crystal & symmetry & system & theory & result & experiment \\
\hline
zinc-blende CdSe & F-43m & +1.6% biaxial strain in the (110) plane & SCAN & mean electron mass 0.08 electron masses & CdSe (F-43m): electron mass = 0.119 m_e (film, doped, 10.5 nm, 4.2 K, cyclotron resonance) \\
NaBaCoH6 & F-43m & +1.12% shear strain between [110] and [001] & hybrid DFT (HSE06) & computed band gap 4.41 eV & - \\